Simulation summary

At the PBEsol level, Ca₃Pb [#221] (remark: doubtful: the cell and its end members may not have kept one structure) shows an energy of mixing from Ca and Pb in the Fm-3m structure of -416.0 meV/atom. According to LDA, wurtzite HgS has a volume of 24.6 Å³ per atom. When HgS (F-43m) is measured, the volume is 25.05 Å³/atom (diffraction). According to PET-OMat-S (machine-learned potential), cubic CdF₂ has a volume of 13.8 Å³ per atom. As measured, it has a volume of 13.03 Å³/atom (diffraction). At the optB86b-vdW level, W₂RhAl₅ [#123] shows a volume of 14.9 Å³ per atom. According to PET-OMAD-S (machine-learned potential), BaHg [#221] has a longitudinal speed of sound in a polycrystal of 2.357 km/s, a transverse speed of sound in a polycrystal of 1.312 km/s and an elastic Debye temperature of 133.8 K. At the r2SCAN level, Ti₂InN [#194] shows a density of states within about 0.2 eV of the Fermi level of 0.537 states/eV per atom. At the PET-OMAD-S (machine-learned potential) level, L12 ScAl₃ (-3% equibiaxial strain in (110)) shows a volume of 16.1 Å³ per atom. According to optB88-vdW, rock-salt SrSe [#225] (-2.4% equibiaxial strain in (001)) has a volume of 29.4 Å³ per atom. In experiments on unstrained SrSe (Fm-3m), the volume is 30.23 Å³/atom (diffraction). According to PBE, BaCu₂S₂ [#139] (-1.5% equibiaxial strain in (001)) has a volume of 19.0 Å³ per atom. As measured, unstrained BaCu2S2 (Pnma) has a volume of 19.51 Å³/atom (diffraction). At the PET-OMat-S (machine-learned potential) level, Ca₂PBr [#166] (remark: without LO-TO splitting) shows a highest zone-center phonon of 256 cm⁻¹. At the LDA level, AgNi₂Sn [#225] shows a formation energy of -0.10 eV per atom. At the PBE level, NaTl-type LiGa (-3% biaxial strain parallel to (001), zero out-of-plane strain) (remark: doubtful) shows a density of states within about 0.2 eV of the Fermi level of 0.135 states/eV per atom. At the GW (G0W0 from PBE) level, InGaAl₂N₄ [#82] shows a theoretical band gap of 3.28 eV. At the PBEsol level, B2 CoAl [#221] (uniaxially strained by +1% along [001]) shows a phonon-limited resistivity at 300 K of 3.9 μΩ cm. Experimentally, unstrained CoAl (Pm-3m) has a resistivity of 16.6 μΩ cm. According to SCAN, LiCoTe2 [R-3m] has a theoretical band gap of 0.00 eV. According to r2SCAN, TaTiRu2 [P4/mmm] has a formation energy of -0.61 eV per atom. At the PBEsol level, chalcopyrite CuGaTe₂ [#122] (remark: without LO-TO splitting) shows a highest zone-center phonon of 205 cm⁻¹. According to LDA, Na3Y2LuS6 [C2/m] has a volume of 20.9 Å³ per atom. According to r2SCAN, alpha-Al has an elastic constant C44 of 49.55 GPa, a Drude plasma energy (mean over directions) of 12.34 eV, a resistivity times mean free path, ρλ (mean over directions) of 5.361 10⁻¹⁶ Ω m², a Poisson's ratio (Hill average) of 0.291, a longitudinal speed of sound in a polycrystal of 7.370 km/s and a transverse speed of sound in a polycrystal of 4.003 km/s. Measurements on Al (Fm-3m) find a C44 of 28 GPa (fcc), a plasma energy of 14.98 eV, a product of resistivity and mean free path of 7.6 10⁻¹⁶ Ω m² (single crystal, by Fuchs' model, residual resistivity against thickness), a Poisson's ratio of 0.33 (fcc), a longitudinal speed of sound of 6420 m/s (298 K, rolled) and a transverse speed of sound of 3.04 km/s (298 K). According to PBEsol, Cu₄I₃Cl [#215] has a density of 5.733 g/cm³, a mean distance to the nearest neighbour of 2.432 Å, a lattice constant a of 5.791 Å, a mean distance from I to its 4 nearest neighbours of 2.563 Å and a mean distance from Cl to its 4 nearest neighbours of 2.353 Å. According to GW (G0W0 from PBE), AlBP₂ [#115] (-2.25% equibiaxial strain in (110)) (remark: doubtful: the step to a band edge, which was taken from another method's bands, may not hold here) has a theoretical smallest direct gap of 1.224 eV. According to PBEsol, TiLi₂Al [#225] has a lowest optical phonon at the zone centre (negative if imaginary) of 239.9 cm⁻¹, an electron-phonon coupling constant λ of 0.411 and an electrons' mean free path at 300 K of 3.418 nm. At the r2SCAN level, SnS [#131] shows a density of 4.756 g/cm³, a mean distance to the nearest neighbour of 2.684 Å, a lattice constant a of 3.663 Å, a lattice constant c of 7.846 Å and a mean distance from the Sn site to its 4 nearest neighbours of 2.684 Å. Measurements on SnS (orthorhombic, Pnma) find a density of 5.08 g/cm³. According to PBEsol, WGeV [I4mm] has an elastic Debye temperature of 375.0 K.